PBE0-1/3 gives Al4NPAs2 (space group P-4m2) a calculated bandgap of 2.57 eV. r²SCAN predicts that BaAgAu2Zn (space group I-4m2) has a calculated bandgap of 0.00 eV. LDA predicts that Ta2BeNb3 (space group R-3m) has a calculated bandgap of 0.00 eV. r²SCAN predicts that HfMo2CN2 (space group I4mm) (on the lattice of HfNb2CN2) has a calculated bandgap of 0.00 eV. r2SCAN+rVV10 gives NbNi3 (space group Pmmn) (+2% uniaxial strain along [010]) a calculated bandgap of 0.00 eV. HSE06 predicts that SnGeSi4 (space group I-4m2) (-2.25% biaxial strain in the (001) plane, other dimensions held) has a calculated bandgap of 0.73 eV. r2SCAN+SOC predicts that Ga3PAsSb (space group Cm) has a calculated bandgap of 0.00 eV. HSE06 gives Sc2GeSb2Te7 (space group P-3m1) (+1% biaxial strain in the (0001) plane) a calculated bandgap of 0.70 eV. PBEsol gives B4AlP3As2 (space group R3m) a calculated bandgap of 0.00 eV. HSE06 predicts that Co8AgPd (space group C2/m) (remark: doubtful: the cell isn't fully relaxed) has a calculated bandgap of 0.00 eV. HSE12+SOC gives ordered HgS0.875Se0.125 (space group P3m1) a calculated bandgap of 0.22 eV. MS0 gives face-centered cubic gold (-0.75% uniaxial strain along [111]) a calculated bandgap of 0.00 eV. In the lab, unstrained Au (Fm-3m) shows a band gap of 0 eV (a metal, no gap). HSE06 gives Ge3Se4O2 (space group P1) (+2.4% biaxial strain in the (010) plane, other dimensions held) a calculated bandgap of 2.11 eV. MS2 predicts that CaAg2In (space group P4/mmm) has a calculated bandgap of 0.00 eV. HSE06 gives Rb2SnCl6 (space group P-3m1) a calculated bandgap of 3.91 eV. When Rb2SnCl6 (Fm-3m) is measured, the optical gap is 4.42 eV (powder, diffuse reflectance). HISS gives Ni2Al (space group Cmc21) (at 10 GPa) a calculated bandgap of 0.00 eV.